Simulation summary

[PBE] cubic CaF2 (Fm-3m), -1% biaxial strain in the (001) plane: lowest optical phonon at the zone centre (negative if imaginary) = 243.0 cm⁻¹, mean electronic relative permittivity = 2.263, long-wavelength refractive index (mean over directions) = 1.504, birefringence (extraordinary less ordinary index) = 0.003; vs experiment: CaF2 (Fm-3m): size of the birefringence = 0.0025 (evaporated film, from columnar microstructure, optic axis normal to film); unstrained CaF2 (fluorite, Fm-3m): electronic permittivity = 2.05 (300 K, FT-IR reflectivity and transmittance with Lorentz fit); unstrained CaF2 (fluorspar, Fm-3m): refractive index = 1.434 (at 589 nm)